Benchmark for LuP3O9 (Cc)

Volume. In the lab it is 14.19 Å³/atom (293 K, diffraction). Calculations give 14.28 Å³/atom with r²SCAN.